compound  space group  system  theory  remark  result  expt.
AlB2-type Si2Y  -  -  DFT-LDA  -  volume 18 Å³/atom  volume = 17.71 Å³/atom (diffraction)
Mo  #229  -  GGA-PBEsol  -  lattice constant a 3.128 Å; density 10.41 g/cm³; mean distance to the nearest neighbour 2.709 Å; shortest distance from Mo to its first shell of neighbours 2.709 Å; longest distance from Mo to its first shell of neighbours 2.709 Å  a = 3.147 Å (powder, 298 K, X-ray diffraction), density = 10.2 g/cm³ (bcc, 298 K)
ordered Ta0.5Nb0.5Bi  #8  -  GGA-PBEsol  -  volume 22 Å³/atom  -
HfZr3N4  P4/mmm  +2.4% biaxial strain in the (001) plane  RPBE  -  density of states at the Fermi level 0.321 states/eV per atom  -
CaGa2  #227  -  PET-OMat-S (machine-learned potential)  -  volume 21 Å³/atom  -
AgCdHg2Y4  #166  -  MACE-MPA-0 (machine-learned potential)  -  shear modulus (Hill average) 26.65 GPa; Young's modulus (Hill average) 69.77 GPa; elastic constant C11 102.2 GPa; elastic constant C12 44.24 GPa; elastic constant C13 36.42 GPa; elastic constant C33 110.4 GPa  -
Ba2NbO6Ru  #225  -  r2SCAN meta-GGA  -  density of states within about 0.2 eV of the Fermi level 0.329 states/eV per atom; spin polarisation near the Fermi level -99.90 %; largest spin moment on one atom 0.813 μB  -
ordered Al0.25In0.5Ga0.25As  #111  +0.8% uniaxial strain along [001]  r2SCAN meta-GGA  -  electron effective mass 0.05 m_e  -
ordered KCl0.5I0.5  #166  -  DFT-LDA  -  lowest optical phonon at the zone centre (negative if imaginary) 82.85 cm⁻¹  -
rutile-type F2V  -  +0.5% biaxial strain in the (001) plane  PBE+U  without LO-TO splitting  highest zone-center phonon 460 cm-1  -
ordered WS1.75Se0.25  #6  +0.5% uniaxial strain along [010]  rev-vdW-DF2  -  hole mass (harmonic mean over directions) 0.639 m_e  -
ordered Hf0.8Zr0.2N  #87  -  r2SCAN meta-GGA  -  density of states within about 0.2 eV of the Fermi level 0.298 states/eV per atom  -
ordered Hf0.5Ti0.5NbO4  #35  -  GGA-PBEsol  doubtful  spin polarisation near the Fermi level 37.99 %  -
orthorhombic Br3CsPb  -  +2% uniaxial strain along [100]  GGA-PBE  -  calculated band gap 2.9 eV  -
PdPtTe4  #10  -  GGA-PBEsol  -  formation energy -0.4 eV/atom  -
CoGeNiSi  #25  -2.25% uniaxial strain along [100]  GGA-PBE  -  density of states within about 0.4 eV of the Fermi level 0.420 states/eV per atom; spin polarisation near the Fermi level -21.03 %; largest spin moment on one atom 0.501 μB  -